Computed values

Calculations on half-Heusler HoNiSb with OFR2 yield a heat of formation of -1.0 eV atom⁻¹.
With PBE+D3, we obtain for Li₂PbGeS₄ (I4̄2m, no. 121) a heat of formation of -0.9 eV atom⁻¹.
Calculations on chromium aluminum carbide MAX phase (P6₃/mmc, no. 194) with B3LYP yield a heat of formation of 0.1 eV atom⁻¹.
Calculations on RbPb₂Br₅ (I4/mcm, no. 140) with PBEsol yield a heat of formation of -1.1 eV atom⁻¹.
With r2SCAN, we obtain for lanthanum vanadate (P2₁/c, no. 14) a heat of formation of -3.3 eV atom⁻¹.
Calculations on β-Ti₃Au with OFR2 yield a heat of formation of -0.4 eV atom⁻¹.
With PBEsol, we obtain for palladium thiophosphate (P3̄m1, no. 164) a heat of formation of -0.3 eV atom⁻¹.
Calculations on Bi₂CdS₄ (C2/m, no. 12) with revTPSS yield a heat of formation of -0.5 eV atom⁻¹.
With PBEsol, we obtain for SnP₂S₆ (R3, no. 146) a heat of formation of -0.3 eV atom⁻¹.
Experimentally, ZnSiAs2 (I-42d) has a formation enthalpy of -92.9 kJ/mol. With PBE, we obtain for chalcopyrite zinc silicon arsenide a heat of formation of -0.2 eV atom⁻¹.
Measurements on NiO (Fm-3m) find a formation enthalpy of -244 kJ/mol (298 K). Calculations on nickel oxide (Fm3̄m, no. 225) with r2SCAN yield a heat of formation of -1.2 eV atom⁻¹.
In experiments on HoN (Fm-3m), the formation enthalpy is -356 kJ/mol (rock salt). Calculations on rock salt holmium nitride with r2SCANh yield a heat of formation of -2.0 eV atom⁻¹.
With BLYP, we obtain for hexagonal ReB2 (P63/mmc) a heat of formation of -0.3 eV atom⁻¹.
In the lab, GeI2 (P-3m1) shows a formation enthalpy of -77.83 kJ/mol (powder, 298 K, solution calorimetry). Calculations on CdI2-type germanium diiodide with rVV10 yield a heat of formation of -0.4 eV atom⁻¹.
With optB86b-vdW, we obtain for cesium triborate (P2₁2₁2₁, no. 19) a heat of formation of -2.5 eV atom⁻¹.
With r2SCANh, we obtain for PtTe (R3̄m, no. 166) a heat of formation of -0.4 eV atom⁻¹.
With r2SCAN, we obtain for Cs2TeI6 (Fm-3m) a heat of formation of -1.0 eV atom⁻¹.
With PBE+U, we obtain for cadmium telluromolybdate (P4̄2₁m, no. 113) a heat of formation of -1.7 eV atom⁻¹.
In experiments on RbF (Fm-3m), the formation enthalpy is -558 kJ/mol (298 K, thermochemical tables). Calculations on rock salt rubidium fluoride (Fm3̄m, no. 225) with BEEF-vdW yield a heat of formation of -2.8 eV atom⁻¹.
As measured, VB2 (P6/mmm) has a formation enthalpy of -203.76 kJ/mol (298 K). Calculations on hexagonal vanadium diboride with optB86b-vdW yield a heat of formation of -0.8 eV atom⁻¹.
Experimentally, Cr2O3 (R-3c) has a formation enthalpy of -1140 kJ/mol. Calculations on eskolaite (chromia) with LAK yield a heat of formation of -2.5 eV atom⁻¹.
With r2SCAN+D4, we obtain for Cs3Sb2Br9 (P-3m1) a heat of formation of -1.3 eV atom⁻¹.
Calculations on KIn(TeO₃)₂ (Pnma, no. 62) with rVV10 yield a heat of formation of -1.5 eV atom⁻¹.
With B3LYP, we obtain for ZnB₁₂O₁₄(OH)₁₀ (P2₁/c, no. 14) a heat of formation of -2.1 eV atom⁻¹.
When BaTe (Fm-3m) is measured, the formation enthalpy is -269.6 kJ/mol. Calculations on rock salt barium telluride with MS2 yield a heat of formation of -1.9 eV atom⁻¹.
Calculations on C14 LaOs₂ with HSE06, corrected for spin-orbit coupling yield a heat of formation of 0.0 eV atom⁻¹.
Calculations on potassium red bronze (KMo₃O₉) with r2SCAN yield a heat of formation of -2.2 eV atom⁻¹.
In the lab, LuIr (Pm-3m) shows a formation enthalpy of -171 kJ/mol (298 K, high temperature calorimetry). Calculations on B2 LuIr (Pm-3m) with OFR2 yield a heat of formation of -1.0 eV atom⁻¹.
With HSE06, we obtain for tin selenohypodiphosphate (P2₁/c, no. 14) a heat of formation of -0.3 eV atom⁻¹.
Calculations on Au₂HfAl (Fm3̄m, no. 225) with r2SCAN0 yield a heat of formation of -0.6 eV atom⁻¹.
Experimentally, Cr3Si (Pm-3n) has a formation enthalpy of -141.5 kJ/mol (298 K). Calculations on A15 trichromium silicide with LAK yield a heat of formation of 0.0 eV atom⁻¹.
When NaBF4 (Cmcm) is measured, the formation enthalpy is -1774 kJ/mol (single crystal, 298 K). Calculations on orthorhombic sodium tetrafluoroborate with r2SCAN0 yield a heat of formation of -3.3 eV atom⁻¹.